Task: estimate the GGA-PBEsol result for ordered Hg0.5Zn0.5Se0.5Te0.5 (Cc).
Answer: volume per atom 28 A^3/atom

Task: estimate the LDA result for ordered Mg0.125Zn0.875Te (I-42m).
Answer: computed energy band gap 1.3 eV

Q: What does LDA give for In3As2Sb (Immm)?
A: The volume per atom is 24 A^3/atom.

Task: estimate the GGA-PBEsol result for Mn4Rh4Ir3PtSi4 (P-43m).
Answer: volumetric mass density 11.95 g/cm^3, ⟨d_NN⟩ 2.565 Å, unit cell dimension a 5.950 Å and average distance from the Pt site to its 8 nearest neighbors 2.587 Å

Q: What does r2SCAN-L give for HfPd4Al3 (R-3m)?
A: The computed energy band gap is 0.0 eV.

Task: estimate the PET-OMat-S (machine-learned potential) result for La4Ag2PbGa (R-3m) (remark: without LO-TO splitting).
Answer: highest-frequency Γ mode without LO–TO splitting 119 1/cm

Q: What does HSE give for ordered Ba2AuSb0.5P0.5 (P2/m)?
A: The computed energy band gap is 0.4 eV.

Task: estimate the GGA-PBEsol result for RuAl2 (I4/mmm) (under biaxial strain of +1.5% in the (100) plane, other dimensions fixed).
Answer: strain energy per atom 7.451 meV per atom and average of the two in-plane principal stresses (tension taken as positive) 5.793 GPa

Q: What does r²SCAN give for Ba2AgAu4Sb3 (P-4m2) (uniaxial [110] strain of +2.25%)?
A: The volume per atom is 26 A^3/atom.

Task: estimate the rVV10 result for C9H9ClN2O2 (P-1) (+0.8% biaxial strain parallel to (001)) (remark: doubtful).
Answer: CBM effective mass 2.76 mₑ

Q: What does HSE06+BSE give for NaMg2AlSeS3 (Cm) (+1% biaxial strain parallel to (010))?
A: The BSE refractive index at 589 nm is 2.302.

Q: What does GGA-PBEsol give for NbAs6O12 (R-3)?
A: The density of electronic states g(E) within roughly 0.4 eV on either side of the Fermi level is 0.242 states/eV per atom.

Task: estimate the LDA (VWN) result for RuPd3 (Pm-3m) (remark: doubtful).
Answer: Fermi-surface average of v_F 3.236 10⁵ m/s

Task: estimate the HSE result for Au4MnSe4 (I-42m).
Answer: heat of formation -0.1 eV atom⁻¹

Q: What does r²SCAN give for CsCd4Bi3 (P4/mmm)?
A: The volumetric mass density is 7.320 g/cm^3, the ⟨d_NN⟩ is 3.120 Å, the unit cell dimension a is 4.847 Å, the lattice constant c is 11.68 Å and the average distance from the Cd site to its 9 nearest neighbors is 3.300 Å.

Q: What does GGA-PBEsol give for high-temperature V3O5 (C2/c) (at 5 GPa)?
A: The magnetization M is 0.6 Bohr magnetons per atom.

Q: What does LDA give for CaRh3Ga2 (P6/mmm) (remark: without LO-TO splitting)?
A: The highest-frequency Γ mode without LO–TO splitting is 309 1/cm.

Task: estimate the PET-MAD-S 1.6 (machine-learned potential) result for Pb2CdS2Se (C2/m).
Answer: transverse acoustic velocity v_T in polycrystalline form 1.766 km s⁻¹ and Debye temperature Θ_D from the average sound velocity 200.2 K

Task: estimate the PET-OMAD-S (machine-learned potential) result for MgCd2ZnTe4 (R3m) (-2.25% biaxial strain in the (0001) plane, other dimensions held).
Answer: strain energy per atom 9.948 meV per atom and average of the two in-plane principal stresses (tension taken as positive) -2.282 GPa

Q: What does GGA-PBEsol give for keatite (SiO2) (P43212)?
A: The CBM effective mass is 0.54 mₑ.
In the lab, SiO2 (amorphous) shows an electron mass of 0.5 m_e (film, tunnelling effective mass, thermally grown thin oxide, Fowler-Nordheim tunnelling).

Task: estimate the HSE result for RbSeO2F (P2_1/m) (-0.8% biaxial strain parallel to (001)).
Answer: volume per atom 21 A^3/atom

Task: estimate the r²SCAN result for ordered Sn0.5Ge0.5 (Amm2) (-1.5% strain along the [100] axis, no transverse cell relaxation) (remark: doubtful).
Answer: strain energy per atom 1.945 meV per atom

Q: What does vdW-DF-C09 give for LiScRhPt (F-43m)?
A: The heat of formation is -0.8 eV atom⁻¹.

Q: What does SCAN give for platinum ditelluride (Pnma) (remark: doubtful: it includes the strain energy of another functional's geometry)?
A: The energy relative to the 1T phase is 65.06 meV per atom.

Task: estimate the CHGNet 0.3.0 (machine-learned potential) result for δ-AuSn (P6_3/mmc) (-2% biaxial strain parallel to (0001)).
Answer: volume per atom 24 A^3/atom
In the lab, unstrained AuSn (P63/mmc) shows a volume of 22.35 Å³/atom (diffraction).

Q: What does TASK give for Al2Te2S3 (C2/m) (remark: doubtful)?
A: The orientationally averaged effective hole mass (harmonic average) is 0.310 mₑ.

Task: estimate the HSE result for an isolated sheet of silver monofluoride.
Answer: IP 6.8 eV

Q: What does CHGNet 0.3.0 (machine-learned potential) give for UIr (P2_1/c) (uniaxial [010] strain of +4.5%)?
A: The volume per atom is 21 A^3/atom.
In experiments on unstrained UIr (P21), the volume is 20.57 Å³/atom (diffraction).

Task: estimate the HSE06+D3 result for carbon dioxide (P4_2/mnm) (pressurized to 1.5 GPa).
Answer: volume per atom 13 A^3/atom
In experiments on CO2 (Pa-3) at ambient pressure, the volume is 14.82 Å³/atom (150 K, diffraction).

Q: What does BLYP give for WNi (Pmma)?
A: The heat of formation is 0.0 eV atom⁻¹.

Q: What does HSE give for Cu2GeS3 (Cm) (Cm order) (remark: doubtful: it includes the strain energy of another functional's geometry)?
A: The relative energy E_rel (reference: Imm2 ordering) is 115.0 meV per atom.

Task: estimate the GGA-PBEsol result for Sr2BiTaO6 (Fm-3m).
Answer: orientationally averaged effective hole mass (harmonic average) 0.345 mₑ